Calculated properties

[rev-vdW-DF2] orthorhombic Pd2Rb3KH4 (space group Amm2) (remark: doubtful: it includes the strain energy of another functional's geometry): Rb2PdH2–K2PdH2 mixing energy (I4/mmm endmembers as reference) = 3.989 meV atom⁻¹
[PET-OMAD-S+D3(BJ) (machine-learned potential)] monoclinic AuAg3C4N4S4 (space group Pm) (remark: doubtful: it relaxed to a cell whose proportions differ from the given one's by over 8%): formation energy = 0.33 eV per atom
[rev-vdW-DF2] cubic PtK2F6 (space group Fm-3m) (remark: doubtful: it includes the strain energy of another functional's geometry): formation energy = -2.26 eV per atom [experiment: PtK2F6 (P-3m1): formation enthalpy = -2.367 eV per atom (at 298 K, by solution calorimetry)]
[PET-OMAD-S (machine-learned potential)] orthorhombic SnHgAg2S2Se2 (space group Fmm2), -2.4% biaxial strain in the (001) plane: strain energy = 3.993 meV atom⁻¹, average in-plane stress (tensile positive) = -1.040 GPa
[HSE06] monoclinic SnSi3Ge6 (space group Cm), +1.12% shear strain between [010] and [100] (remark: without LO-TO splitting): maximum zone-center phonon frequency (no LO-TO splitting) = 406 1/cm
[LDA] CdIn2PbCl6 (space group R3): calculated lowest direct band-gap energy E_dir = 2.572 eV
[MGGAC] monoclinic GaIn2YN4 (space group Pm) (remark: doubtful): directional harmonic mean hole mass ⟨1/m_h*⟩⁻¹ = 1.994 mₑ
[HSE06] hexagonal PtBaTe (space group P-6m2) (remark: doubtful: it includes the strain energy of another functional's geometry): formation energy = -1.35 eV per atom